Computed values

tetragonal Ru$_2$HfP$_2$ (#139) was studied in PBEsol, where its lowest ω$_{opt}$(Γ) (< 0 if imaginary) equals 78.90 1/cm.
Within r²SCAN, AuAg2 (Immm) (remark: without LO-TO splitting) is found to have a top zone-centre optical mode of 138 1/cm.
Within r²SCAN+SOC, trigonal Zn$_5$CaTe$_6$ (#162) is found to have a density of states within about 0.4 eV of the Fermi energy of 0.280 states/eV per atom.
Within PET-OMAD-S+D3(BJ) (machine-learned potential), Sc2InAlN4 (C2/m) (remark: without LO-TO splitting) is found to have a top zone-centre optical mode of 666 1/cm.
As2SSe2 (C2/m) was studied in vdW-DF2, where its lowest ω$_{opt}$(Γ) (< 0 if imaginary) equals -30.37 1/cm.
Measurements on PbS (Fm-3m) find a volume of 25.91 Å³/atom (150 K, diffraction). galena (PbS) was studied in LDA, where its mean atomic volume equals 25 Å3/atom.
cubic Zn$_2$SiS$_4$ (#227) was studied in r²SCAN, where its ΔH$_f$ equals -0.7 eV/atom.
Within PBEsol, orthorhombic K$_3$Rb$_3$OTe$_2$ (#42) is found to have a hole effective mass (harmonic mean over directions) of 0.631 mₑ, an isotropic shear modulus μ (Hill approximation) of 8.84 GPa, a polycrystalline Young's modulus (Hill) of 21.77 GPa, a maximum phonon frequency at Γ (simulation cell) of 318.6 1/cm, an energy relative to the composition-weighted average of Rb$_6$OTe$_2$ and K$_6$OTe$_2$ in their Fm$\bar{3}$m forms of 3.241 meV atom⁻¹ and a Voigt-Reuss-Hill Poisson ratio ν$_{VRH}$ of 0.231.
monoclinic Cd$_4$CaSrO$_6$ (#5) was studied in PBEsol, where its ΔH$_f$ equals -1.7 eV/atom.
Within Stillinger-Weber (force field), tetragonal Zn$_2$Hg$_2$SeTe$_3$ (#115) (remark: without LO-TO splitting) is found to have a top zone-centre optical mode of 299 1/cm.
tetragonal PbCaN$_2$ (#122) was studied in r²SCAN, where its lowest ω$_{opt}$(Γ) (< 0 if imaginary) equals 124.7 1/cm.
monoclinic SnGe (#8) was studied in PET-MAD-S 1.6 (machine-learned potential), where its mean atomic volume equals 29 Å3/atom.
cubic GaMn$_2$Ti (#225) (+2.4% biaxial strain in the (001) plane) was studied in r²SCAN (remark: doubtful), where its lowest ω$_{opt}$(Γ) (< 0 if imaginary) equals 167.5 1/cm.
orthorhombic SnPd$_4$ (#65) was studied in PBEsol, where its mean atomic volume equals 17 Å3/atom.
Within r²SCAN, tetragonal ZnFe$_2$Ti$_3$ (#123) is found to have a ΔH$_f$ of -0.2 eV/atom.
Within PET-MAD-S 1.6 (machine-learned potential), cubic Zn$_2$Si (#225) (+2% biaxial strain in the (001) plane, other dimensions held) is found to have an energy relative to the unstrained structure of 6.200 meV atom⁻¹ and a half-trace of the in-plane stress tensor (compression negative) of 2.879 GPa.
trigonal Mg$_2$SiO$_4$ (#164) (+1% biaxial strain in the (0001) plane) was studied in r²SCAN+D3(BJ)-ATM, where its energy relative to the unstrained structure equals 1.582 meV atom⁻¹ and its half-trace of the in-plane stress tensor (compression negative) equals 2.406 GPa.
In5P2AsN2 (R3m) was studied in PBEsol, where its density of states within about 0.2 eV of the Fermi energy equals 0.082 states/eV per atom.
Within HSE03, cubic MnMoV$_2$ (#216) is found to have a calculated band gap of 0.0 eV.
trigonal SnMgSeO$_6$ (#149) was studied in PBEsol+D3, where its ΔH$_f$ equals -1.3 eV/atom.
When Al2Cu (I4/mcm) is measured, the volume is 14.96 Å³/atom (diffraction). Within HSE06, Al2Cu (C2/c) is found to have a mean atomic volume of 15 Å3/atom.
trigonal In$_4$N$_2$PSb (#156) (-2% biaxial strain in the (0001) plane) was studied in CHGNet 0.3.0 (machine-learned potential) (remark: doubtful: it relaxed to a cell whose proportions differ from the given one's by over 8%; without LO-TO splitting), where its top zone-centre optical mode equals 399 1/cm.
InTe (R3m) (-4.5% biaxial strain in the (0001) plane) was studied in rev-vdW-DF2, where its energy relative to the unstrained structure equals 29.80 meV atom⁻¹ and its half-trace of the in-plane stress tensor (compression negative) equals -3.086 GPa.
PtHgF₆ (R-3) was studied in PET-OMat-S (machine-learned potential), where its lowest ω$_{opt}$(Γ) (< 0 if imaginary) equals 96.26 1/cm.
Within PBEsol, trigonal Pd$_2$YAs$_2$ (#164) (remark: without LO-TO splitting) is found to have a top zone-centre optical mode of 219 1/cm.
Within r²SCAN+SOC, trigonal Au$_2$AgPd$_9$ (#164) is found to have a mean atomic volume of 15 Å3/atom.
W2ZnS4 (Fd-3m) was studied in HSE06, where its isotropic aggregate V$_P$ equals 4.801 km/s, its transverse sound velocity v$_t$ of the polycrystalline aggregate equals 2.177 km/s and its elastic-constant Debye temperature T$_D$ equals 279.8 K.
hexagonal Sn$_2$Ag (#194) was studied in HSEsol, where its density of states within about 0.2 eV of the Fermi energy equals 0.389 states/eV per atom.
Within LDA, monoclinic ScLuCCl$_2$ (#10) (remark: doubtful: it includes the strain energy of another functional's geometry) is found to have an energy relative to the composition-weighted average of Lu$_2$CCl$_2$ and Sc$_2$CCl$_2$ in their R$\bar{3}$m forms of 8.440 meV atom⁻¹.
Within HSE06, cubic GaCo$_2$Zn (#225) is found to have a lowest ω$_{opt}$(Γ) (< 0 if imaginary) of 224.1 1/cm.
Within r²SCAN, orthorhombic MoV$_2$O$_8$ (#35) (-1% uniaxial strain along [100]) is found to have a mean transverse normal strain of 0.523 %.
Within PBEsol, CaHgSe2 (R-3m) (remark: doubtful: the cell is unstable against strain in DFT) is found to have a polycrystalline Young's modulus (Hill) of 58.28 GPa, a Voigt-Reuss-Hill Poisson ratio ν$_{VRH}$ of 0.348, an isotropic aggregate V$_P$ of 3.697 km/s, a transverse sound velocity v$_t$ of the polycrystalline aggregate of 1.786 km/s and an elastic-constant Debye temperature T$_D$ of 206.0 K.